First-principles data

formula; symmetry; case; theory; remark; result; experiment
tetragonal barium plumbate; -; -1% (100) biaxial strain; r2SCAN+rVV10; -; mean atomic volume 15 Å³ per atom; unstrained BaPbO3 (C2/m): volume = 15.47 Å³/atom (diffraction)
orthorhombic Ag2GaAlO4; Pnnm, #58; -; DFT-PBEsol; -; conduction-band effective mass 0.41 m₀; -
orthorhombic Hf3TaN4; Pmm2, #25; uniaxial strain ∥ [100]: +2.25%; DFT-r2SCAN; -; mean atomic volume 11 Å³ per atom; -
cubic Ba2CrSbO6; Fm-3m, #225; +1.5% (111) biaxial strain; DFT-HSE06; doubtful: two programs disagree under PBEsol; minimum optical phonon frequency ω_min at the Γ point (imaginary modes negative) 121.7 cm⁻¹; -
rhombohedral Sc3InS6; R3, #146; -; MACE-MPA-0 (machine-learned potential); -; compression modulus 76 GPa; -
hexagonal SnSTe; P-6m2, #187; -; r2SCAN+rVV10; -; electronic density of states near the Fermi level (within about 0.2 eV) 0.545 states/eV per atom; -
trigonal InGeGaTe3; P3m1, #156; -; SevenNet-0 (machine-learned potential); -; "elastic tensor component C11 55.14 GPa; elastic tensor component C12 22.28 GPa; elastic tensor component C13 17.52 GPa; elastic tensor component C33 26.39 GPa; elastic tensor component C44 -1.12 GPa"; -
tetragonal AgMgSbO4; I-4, #82; -; DFT-r2SCAN; -; calculated electronic band gap 1.3 eV; -
rhombohedral In7As2Sb5; R3m, #160; uniaxial strain ∥ [11-20]: +1.5%; DFT-r2SCAN; -; "strain energy per atom 1.328 meV atom⁻¹; uniaxial stress (tension positive) 0.878 GPa"; -
orthorhombic K2PtP2; Cmcm, #63; -; DFT-r2SCAN; -; formation energy from the elements -0.7 eV/atom; -
monoclinic K2SrCd2S4; C2/m, #12; -; DFT-PBEsol; -; calculated electronic band gap 1.6 eV; -
cubic strontium chloride; -; uniaxial strain ∥ [110]: -2.4%; r2SCAN+D3(BJ); without LO-TO splitting; highest-frequency Γ mode without LO–TO splitting 193 cm⁻¹; -
trigonal HgZn7S6Te2; P3m1, #156; -; Stillinger-Weber (force field); without LO-TO splitting; highest-frequency Γ mode without LO–TO splitting 446 cm⁻¹; -
orthorhombic CrAu5; Cmmm, #65; -; DFT-HSE06; -; "electronic density of states near the Fermi level (within about 0.4 eV) 0.218 states/eV per atom; maximum local spin moment 4.122 μB"; -
SrAl2P2; P63/mmc; -; DFT-r2SCAN; -; calculated electronic band gap 0.4 eV; -
tetragonal MgK2ZnH4F2; I4/mmm, #139; -; DFT-r2SCAN; doubtful: the cell and its end members may not have kept one structure; ΔH_mix relative to MgK2ZnF6 (Fm-3m) and MgK2ZnH6 (Fm-3m) -8.610 meV atom⁻¹; -
Ca2Cu2AsSb; P-6m2; -2.4% biaxial strain in the (10-10) plane; DFT-r2SCAN; -; "length of lattice vector c 7.899 Å; ρ_calc 5.352 g/cc; average nearest-neighbor distance 2.671 Å; shortest Sb nearest-neighbour distance 2.467 Å; d_max from Sb to its first coordination shell 2.482 Å; lattice strain perpendicular to the (10-10) planes 1.288 %"; -
trigonal MgAs2O6; P-31m, #162; -; DFT-PBEsol; -; compression modulus 141 GPa; -
NiAs-type ScTe; P63/mmc; -1.5% uniaxial strain along [11-20]; DFT-HSE06; -; "electronic density of states near the Fermi level (within about 0.2 eV) 0.520 states/eV per atom; avg. Fermi velocity v_F 4.752 10⁵ m/s"; -
L12 TiAl3; Pm-3m; -; HISS+SOC; -; minimum optical phonon frequency ω_min at the Γ point (imaginary modes negative) 280.4 cm⁻¹; -
tetragonal Ba2ScO3F; P4/nmm, #129; uniaxial strain ∥ [001]: -1.6%; DFT-r2SCAN; -; mean atomic volume 17 Å³ per atom; -
tetragonal V2MoPd; P4/nmm, #129; -; DFT-PBEsol; -; formation energy from the elements -0.2 eV/atom; -
monoclinic ZnHgBi2As2; Pm, #6; -; DFT-PBEsol; -; average distance from the Zn site to its 6 nearest neighbors 2.809 Å; -
tetragonal MgLa2Y; P4mm, #99; -; SevenNet-l3i5 (machine-learned potential); -; minimum optical phonon frequency ω_min at the Γ point (imaginary modes negative) 35.14 cm⁻¹; -
monoclinic SrW2O6; C2/m, #12; (001) biaxial strain, ε_∥ = -1.5%, ε_⊥ = 0; DFT-r2SCAN; doubtful: two programs disagree under PBEsol; strain energy per atom 7.157 meV atom⁻¹; -
Ge3P4; P-43m; on the lattice of Si3P4; HSEsol; -; calculated electronic band gap 0.4 eV; -
trigonal In5GaAs2Sb4; P3m1, #156; -; SG4; -; formation energy from the elements 0.0 eV/atom; -
Cd3HgTe4; Pm; -; DFT-r2SCAN; -; mean atomic volume 35 Å³ per atom; -
orthorhombic MgInSc2Ni; Cmcm, #63; -; HSE12s; -; mean atomic volume 20 Å³ per atom; -
rhombohedral Ta2RuAl3; R-3m, #166; -; PET-OMAD-S (machine-learned potential); -; compression modulus 177 GPa; -
tetragonal LaPd3Si; P4mm, #99; -; DFT-HSE06; -; calculated electronic band gap 0.0 eV; -
monoclinic Fr2K2BrCl3; Pm, #6; -; DFT-r2SCAN; doubtful; directional harmonic mean hole mass ⟨1/m_h*⟩⁻¹ 3.208 m₀; -